PET-OMat-S+D3(BJ) (machine-learned potential) predicts that HfSnS$_{4}$ (#164) has a volume of 22.1 Å^3/atom.

EAM (force field) predicts that MoSi2-type Ti$_{2}$Pd has a volume of 17.2 Å^3/atom. In the lab, Ti2Pd (I4/mmm) shows a volume of 16.00 Å³/atom (diffraction).